First-principles data

At the GGA-PBEsol level, Ba3InO (Pm-3m, cubic) shows a B0 of 37 GPa.
According to r2SCAN+rVV10, Mg4HgSe2Te3 (Imm2, orthorhombic) has a conduction-band effective mass of 0.18 m₀.
According to BEEF-vdW, BaSrCa2Au4Ag4 (C2/m, monoclinic) (remark: doubtful: it includes the strain energy of another functional's geometry) has an enthalpy of formation of -0.54 eV per atom.
At the PET-MAD-S 1.6 (machine-learned potential) level, AgHg2InTe2Se2 (Fmm2, orthorhombic) shows a transverse wave speed cT in a polycrystalline solid of 1.319 km/s and a Debye temperature ΘD from the average sound velocity of 139.9 K.
According to HSE06 hybrid DFT, AuAgCu (I4mm) has an enthalpy of formation of -0.02 eV per atom.
At the HSE06 hybrid DFT level, HfIrRhNi (Pmmm) shows a DOS near EF (about ±0.2 eV) of 0.583 states/eV per atom and an average Fermi velocity of 4.612 10⁵ m/s.
At the rigid-ion Morse (force field) level, rock-salt zinc oxide (under uniaxial strain of +0.75% in the [001] direction) shows an average volume per atom of 9.1 A^3/atom. As measured, unstrained ZnO (P63mc) has a volume of 11.90 Å³/atom (298 K, diffraction).
At the TASK level, B3 magnesium telluride (+2.4% equibiaxial strain in (001)) shows a theoretical lowest direct bandgap of 4.519 eV. When unstrained MgTe (F-43m) is measured, the band gap is 3.6 eV.
According to DFT-LDA, L21 FeCo2Ga has an enthalpy of formation of -0.24 eV per atom. In the lab, it shows a formation enthalpy of -103 kJ/mol (give or take 0.027, at 298 K, by direct synthesis calorimetry).
At the GGA-PBEsol level, BaPtAs2O8 (C2/m) shows an average volume per atom of 14.4 A^3/atom.
According to GGA-PBEsol, Ba4N2HI (R-3m, rhombohedral) has a Hill-averaged shear modulus GH of 19.21 GPa, a VRH Young's modulus of 49.28 GPa, a C11 of 66.95 GPa, a C12 of 26.69 GPa and a C13 of 22.65 GPa.
According to r2SCAN meta-GGA, Zr2NbVW2 (C2/m, monoclinic) has an average volume per atom of 18.4 A^3/atom.
At the r2SCAN meta-GGA level, AgInI4 (I-4) (at 3 GPa) shows an average volume per atom of 35.6 A^3/atom.
At the PET-MAD-S 1.6 (machine-learned potential) level, A-type lanthanum oxide shows a highest zone-center phonon frequency of the computed cell of 529.6 cm⁻¹.
At the GGA-PBEsol level, CrMoIr8 (P4/m) shows an average volume per atom of 13.9 A^3/atom.
At the HSE06+D3(BJ) level, Bi4S4ICl3 (P3m1) shows a Hill-averaged shear modulus GH of 13.68 GPa, a VRH Young's modulus of 34.95 GPa, a C11 of 66.95 GPa, a C12 of 22.43 GPa, a C13 of 14.25 GPa and a C33 of 26.87 GPa.
According to HSE06+D3, zirconium tetrachloride (I-42m, tetragonal) has a cell length a of 5.646 Å, a lattice parameter c of 11.00 Å, a volumetric mass density of 2.208 g cm⁻³, an avg. NN distance rNN of 2.317 Å, a shortest bond length from Cl to its first coordination sphere of 2.317 Å and a d_max from Cl to its first coordination shell of 2.317 Å. When ZrCl4 (P2/c) is measured, the density is 2.8 g/cm³ (specific gravity).
At the r2SCAN meta-GGA level, orthorhombic cadmium stannate (under uniaxial strain of +0.75% in the [001] direction) shows a strain energy of 0.476 meV per atom and a uniaxial normal stress (compression negative) of 1.589 GPa.
According to HSE06 hybrid DFT, CsRbAlInO4 (P2/m) has a theoretical lowest direct bandgap of 4.088 eV.
At the r2SCAN meta-GGA level, RaAgSF (P4/nmm) shows a hole effective mass (harmonic mean over directions) of 0.820 m₀.
According to OFR2, In2GaAl2Sb5 (I-4m2, tetragonal) has an enthalpy of formation of -0.18 eV per atom.
At the GGA-PBEsol level, Sr3Be3Sb2AsH3 (R3, rhombohedral) shows a conduction-band effective mass of 0.59 m₀.
According to BEEF-vdW, antiperovskite Sr3SnO (Pm-3m, cubic) (remark: without LO-TO splitting) has an ω_max(Γ) of 240 cm⁻¹.
At the r2SCAN+rVV10 level, TlCl2Br (Cm) shows an average volume per atom of 29.4 A^3/atom.
At the evGW0@r2SCAN level, Ca2In3GaTe8 (Pm, monoclinic) (under biaxial strain of +3.6% in the (010) plane, other dimensions fixed) shows a theoretical VBM–CBM gap of 1.91 eV.
At the r2SCAN meta-GGA level, VCo2Zn (P4/mmm) (+3% shear strain between [110] and [001]) shows an avg. NN distance rNN of 2.402 Å, a shortest bond length from Zn to its first coordination sphere of 2.480 Å and a d_max from Zn to its first coordination shell of 2.888 Å.
At the r2SCAN meta-GGA level, Mg4InGaAs2N8 (Pm) shows a conduction-band effective mass of 0.22 m₀.
According to DFT-LDA, L21 MnPd2In (external pressure of 2.5 GPa) has a DOS near EF (about ±0.2 eV) of 0.486 states/eV per atom, an average Fermi velocity of 6.454 10⁵ m/s, a spin polarization around the Fermi energy of -24.81 % and a highest spin magnetic moment among all atomic sites of 3.764 μ_B. In experiments on MnPd2In (Fm-3m) at ambient pressure, the ordered moment is 4.3 μB (for Mn, by neutron diffraction).
At the BEEF-vdW level, Cu2FeI4 (I-42m, tetragonal) shows an average volume per atom of 33.6 A^3/atom.
At the r2SCAN meta-GGA level, BaSrCu2S2F2 (P4mm, tetragonal) (shear strain of +2.4% between the [110] and [001] directions) shows a lowest optical phonon frequency at Γ (imaginary shown as negative) of 57.02 cm⁻¹, an average electronic part of the relative permittivity of 5.009 and a static refractive index n(0) averaged over directions of 2.238.
At the GW (G0W0@HSE06) level, boron phosphide (P-6m2, hexagonal) shows a theoretical lowest direct bandgap of 1.416 eV. As measured, BP (F-43m) has a smallest direct gap of 4.25 eV (film, photo- and electroreflectance).
According to PBEsol+DMFT, CaRhZn2 (R3m, rhombohedral) has a largest long-lived d-shell local moment in the paramagnetic state of 0.025 μ_B, a max. d-shell μ_inst of 0.924 μ_B and a m*/m_band of 1.030.